compound, symmetry, experimental value, theory, formation energy [eV/atom]
CsCl-type ruthenium monoaluminide, -, formation enthalpy = -109 kJ/mol (calorimetry), MS2, -0.68
orthorhombic BiMn2O5, Pbam, -, r2SCAN+rVV10, -1.94
orthorhombic CdCs2Se8Sn3, P2_12_12_1, -, HSE06, -0.77
orthorhombic cesium tetrachlorocuprate(II) (Cs2CuCl4), Pnma, -, PBEsol, -1.43
B2 TiOs, Pm-3m, -, PBEsol, -0.70
orthorhombic CdCeCsSe3, Cmcm, -, revPBE, -1.35
hexagonal tungsten tetraboride (WB4), P6_3/mmc, -, PBEsol, -0.27
grossite (CA2), -, formation enthalpy = -4023.8 kJ/mol (298 K), PBEsol, -3.08
L12 FePd3, Pm-3m, formation enthalpy = -63.99 kJ/mol (high-temperature direct synthesis calorimetry), HSE06, -0.32
LaSbS2Br2, P21/c, -, HSE06, -1.48
monoclinic Co2Na7O6, C2/c, -, PBE, -1.25
monoclinic KS4SiYb, P2_1, -, HSE06, -1.44